Simulation summary

At the r2SCAN meta-GGA level, FeNi3P2 (Pn-3m) shows a cell volume per atom of 11.5 Å3/atom. At the r²SCAN+U level, Mn4NCl5 (C2, no. 5) shows a cell volume per atom of 20.4 Å3/atom. According to r²SCAN+U, WCs2F6 (P-3m1, no. 164) has a cell volume per atom of 19.1 Å3/atom. At the r2SCAN meta-GGA level, Mn2GeO5 (C2/c, no. 15) shows a cell volume per atom of 11.9 Å3/atom. According to GGA-PBE, Pt3Sr2O8 (R-3m, no. 166) has a cell volume per atom of 14.7 Å3/atom. According to GGA-PBE, TaCu2NaSe4 (Ama2, no. 40) (no spin) has a cell volume per atom of 27.3 Å3/atom. At the r2SCAN meta-GGA level, ZnAg2Gd2 (P4/mbm, no. 127) shows a cell volume per atom of 23.4 Å3/atom. At the r2SCAN meta-GGA level, Li7GaSi2 (R-3m) shows a cell volume per atom of 14.6 Å3/atom. According to r2SCAN meta-GGA, Mg3Ru5PdSn3 (Imm2) has a cell volume per atom of 15.6 Å3/atom. According to r²SCAN+rVV10, Pt3Tl2S4 (C2/m, no. 12) has a cell volume per atom of 22.2 Å3/atom. According to GGA-PBE, BaMn2S2 (I4/mmm) has a cell volume per atom of 18.7 Å3/atom. At the r2SCAN meta-GGA level, PtPdMn2 (Pmmm, no. 47) shows a cell volume per atom of 14.7 Å3/atom. According to r²SCAN+rVV10, yttrium trihydroxide (Pmn2_1, no. 31) has a cell volume per atom of 9.2 Å3/atom. When Y(OH)3 (P63/m) is measured, the volume is 8.59 Å³/atom (diffraction). At the HSE06 hybrid DFT level, sodium borofluoride (Pmn2_1, no. 31) shows a cell volume per atom of 12.7 Å3/atom. When NaBF4 (Cmcm) is measured, the volume is 12.11 Å³/atom (diffraction). According to r2SCAN meta-GGA, SiNH (Pca21) has a cell volume per atom of 11.8 Å3/atom. According to r²SCAN+rVV10, Eu2BS3Br (P2_1/m, no. 11) has a cell volume per atom of 22.9 Å3/atom. At the r2SCAN meta-GGA level, Ni7Sc4Si6 (Im-3m, no. 229) shows a cell volume per atom of 13.6 Å3/atom. At the r2SCAN meta-GGA level, caesium tetrachloromercurate (Ama2, no. 40) shows a cell volume per atom of 38.4 Å3/atom. As measured, Cs2HgCl4 (Pnma) has a volume of 35.76 Å³/atom (295 K, diffraction). At the r2SCAN meta-GGA level, vacancy-ordered double perovskite Rb2HfCl6 (Fm-3m) shows a cell volume per atom of 29.4 Å3/atom. According to r2SCAN meta-GGA, Li3BAs2Se8 (I-4) has a cell volume per atom of 23.4 Å3/atom. At the r2SCAN meta-GGA level, LuLi2KO3 (P3m1, no. 156) shows a cell volume per atom of 12.8 Å3/atom. At the r2SCAN meta-GGA level, KNi2GeP (P21/m) shows a cell volume per atom of 20.1 Å3/atom. At the GGA-PBE level, tungsten(IV) sulfide (P-3m1, no. 164) shows a cell volume per atom of 20.9 Å3/atom. Measurements on WS2 (R3m) find a volume of 17.74 Å³/atom (diffraction). At the r2SCAN meta-GGA level, V2B2C (R-3m, no. 166) shows a cell volume per atom of 8.3 Å3/atom.